Calculations on TmHF2 [P-3m1] with r²SCAN (remark: 4f moments left out) yield a net moment of 0.0 μB per atom.

With r²SCAN, we obtain for Be<sub>2</sub>SnGeP<sub>4</sub> [P222<sub>1</sub>] a lattice thermal conductivity along a at 300 K by the Boltzmann equation in r2SCAN of 37.57 W/(m K), a lattice thermal conductivity along b at 300 K by the Boltzmann equation in r2SCAN of 31.85 W/(m K), a lattice thermal conductivity along c at 300 K by the Boltzmann equation in r2SCAN of 36.76 W/(m K), a free path beyond which half of the heat is carried at 300 K by the Boltzmann equation in r2SCAN of 436.9 nm, a mean lattice thermal conductivity with one isotope of each element at 300 K by the Boltzmann equation in r2SCAN of 41.79 W/(m K) and a share of the heat-carrying phonons' scattering that is by four-phonon collisions at 300 K by the Boltzmann equation in r2SCAN of 5.4 %.

With r2SCAN+rVV10, we obtain for Tl<sub>2</sub>SrSb<sub>4</sub>Si<sub>4</sub>O<sub>20</sub> [Pc] a volume of 14 Å³ per atom.

Calculations on the (111) surface of Sr4Re6O19 [I23] with r²SCAN yield a surface energy of 1.1 J/m².

Calculations on the (001) surface of ThSn2N [P4/nmm] (another cut) with r2SCAN+rVV10 (remark: perhaps lowered by a distortion) yield a surface energy of 0.6 J/m².

With r2SCAN+rVV10, we obtain for Zn<sub>3</sub>GeP<sub>2</sub>Se<sub>2</sub> [I-42d] a lattice thermal conductivity in its best direction at 300 K by the Boltzmann equation in r2SCAN of 10.79 W/(m K).

Calculations on MoO3 [Pmc21] (wavelength: 193) with HSE06 with independent particles, at long wavelengths yield a long-wave refractive index by independent particles on HSE06's bands of 2.27 and a long-wave birefringence by independent particles on HSE06's bands of 0.219. Experiment gives MoO3 (Pnma) a refractive index of 2.3.

With r²SCAN, we obtain for L12 Fe<sub>3</sub>Ga a largest atomic moment of 2.60 μB, a magnetisation of 1.75 T, a size of the spin polarisation at Fermi level of 48 % and a lead of parallel spins over the best other order of 155 meV per magnetic atom. When Fe3Ga (Fm-3m) is measured, the ordered moment is 1.5 μB (for Fe, 298 K, site A).

With r2SCAN+rVV10, we obtain for Mg<sub>3</sub>W<sub>3</sub>Si<sub>4</sub>O<sub>10</sub>S<sub>6</sub>F<sub>2</sub> [P1] a shear modulus of 40 GPa and a Young's modulus of 101 GPa.

With r2SCAN+rVV10, we obtain for the (11-24) CsKZn<sub>2</sub>As<sub>2</sub> surface [P-3m1] a surface energy of 0.5 J/m².

With HSE, we obtain for Ag<sub>8</sub>SF<sub>6</sub> [R-3] a calculated least direct gap of 1.28 eV and a calculated band gap with spin-orbit coupling of 1.08 eV.

With HSE, we obtain for Al2TiO5 [Cm] a net moment of 0.0 μB per atom.

Calculations on In<sub>3</sub>Ga<sub>3</sub>TeSe<sub>5</sub>Cl<sub>6</sub> [P1] with HSE yield a volume of 32 Å³ per atom.

Calculations on AgPbF3 [Pnma] (carriers: both) with HSE yield a complexity factor of the holes in HSE06 of 1.0, an assured complexity factor of the holes in HSE06 of 1.0, a least vertical distance from the holes' band to the next, near its edge, in HSE06 of 0.29 eV and a greater of the two carriers' density-of-states masses in HSE06 of 1.01 mₑ.

With r²SCAN, we obtain for TaW<sub>4</sub>Si<sub>9</sub>P [I4mm] an energy of formation of -0.3 eV per atom.

With r2SCAN+rVV10, we obtain for NaAc<sub>3</sub>GeTe<sub>3</sub> [Pm-3m] a net moment of 0.0 μB per atom.

Calculations on Cs<sub>2</sub>LiTaO<sub>4</sub> [Pca2<sub>1</sub>] with r2SCANh yield a net moment of 0.0 μB per atom.

Calculations on GaAl4P5 [Cmc21] (temperature: 300, grain: 20, mass of: Ga, mass: 27.0) with Boltzmann equation in r2SCAN+rVV10, with Ga's mass set to 27 yield a mean lattice thermal conductivity at 300 K by the Boltzmann equation in r2SCAN, with one element's mass changed of 77.36 W/(m K), a lattice thermal conductivity in its best direction at 300 K by the Boltzmann equation in r2SCAN, with one element's mass changed of 84.30 W/(m K), a lattice thermal conductivity in its worst direction at 300 K by the Boltzmann equation in r2SCAN, with one element's mass changed of 67.60 W/(m K), a ratio of the best direction's lattice thermal conductivity to the worst's at 300 K by the Boltzmann equation in r2SCAN, with one element's mass changed of 1.25, a mean lattice thermal conductivity with one isotope of each element at 300 K by the Boltzmann equation in r2SCAN, with one element's mass changed of 77.75 W/(m K) and a mean width of the phonons, as a share of their frequency, at 300 K by the Boltzmann equation in r2SCAN, with one element's mass changed of 0.32 %.

Calculations on perovskite NaSbO<sub>3</sub> with r²SCAN yield a density of 5.67 g/cm³, an energy above competing phases of 49 meV/atom and a cohesive energy of 4.17 eV/atom. In the lab, NaSbO3 (R-3) shows a density of 4.8 g/cm³ (powder, commercial grade, about 95% pure).

Calculations on Al3BS6 [P21/c] with HSE yield a calculated least direct gap of 3.89 eV.

Calculations on BaSi2 [I41/amd] with r2SCAN+rVV10 yield a volume of 25 Å³ per atom. In the lab, BaSi2 (P-3m1) shows a volume of 25.20 Å³/atom (diffraction).

With r2SCAN+rVV10, we obtain for AsBiCdCs2Sr [#55] (remark: with spin-orbit coupling) an energy above competing phases of 75 meV/atom.

With DD-RSH-CAM, we obtain for AlVO<sub>4</sub> [P2/c] a calculated band gap of 3.5 eV.

With r²SCAN, we obtain for Fe3Pd2 [I4/mmm] a bulk modulus of 171 GPa.